DFT results

[PBE+D3] CsSc(SeO₃)₂ (Pnma): unit-cell parameter a = 17.683 angstrom, unit-cell edge length b = 5.655 angstrom, cell parameter along the c axis = 6.963 angstrom [measured: a = 17.48, b = 5.604, c = 6.992 Å (298 K, diffraction, on the paper's own axes)]
[AM05] vacancy-ordered double perovskite Cs₂SnBr₆: enthalpy of formation = -1.24 eV atom⁻¹
[evGW0] scheelite-type CaMoO₄ (I4₁/a), single point on the r2SCAN geometry: calculated smallest valence-to-conduction band separation at the same k-point = 6.04 eV [measured: band gap 3.79 eV (tetragonal scheelite, powder, UV-vis diffuse reflectance)]
[revPBE+D3] Ag2Mo2O7 (P-1): unit-cell parameter a = 6.097 angstrom, unit-cell edge length b = 7.653 angstrom, cell parameter along the c axis = 7.670 angstrom, unit cell angle ∠(b, c) = 111.45 deg, unit cell parameter beta = 91.78 deg, lattice angle γ = 113.89 deg [measured: a = 6.091, b = 7.459, c = 7.667 Å (single crystal, 150 K, single-crystal XRD, on the paper's own axes)]
[DFT (r2SCAN)] rock salt LiH: static dielectric constant κ = 13.4 [measured: static permittivity 13.2 (298 K, lithium-6 isotope)]
[B3LYP] strontium manganese arsenide SrMn₂As₂ (P3̄m1): calculated smallest valence-to-conduction band separation at the same k-point = 2.20 eV
[BEEF-vdW] MnP-type CrAs: volume = 16.4 Å³ per atom [measured: volume 15.57 Å³/atom (diffraction)]
[r2SCAN+D4] zircon-type YCrO₄: magnetization M = 0.17 μB per atom
[evGW0] KAsSe₂ (Cc), using the r2SCAN-rVV10 relaxed structure: calculated band gap = 3.03 eV
[RPBE] KV₂O₄(IO₃)₃ (Ima2) (remark: it relaxed far from the starting structure): unit-cell parameter a = 13.274 angstrom, unit-cell edge length b = 15.520 angstrom, cell parameter along the c axis = 8.941 angstrom [measured: a = 14.136, b = 10.201, c = 8.064 Å (293 K, diffraction, on the paper's own axes)]
[DFT-PBEsol] Heusler Ni₂MnSn (Fm3̄m): Ni spin magnetic moment m_s = 0.24 μB, Mn spin magnetic moment m_s = 3.42 μB
[SCAN] LaAl (Cmcm): volume = 26.4 Å³ per atom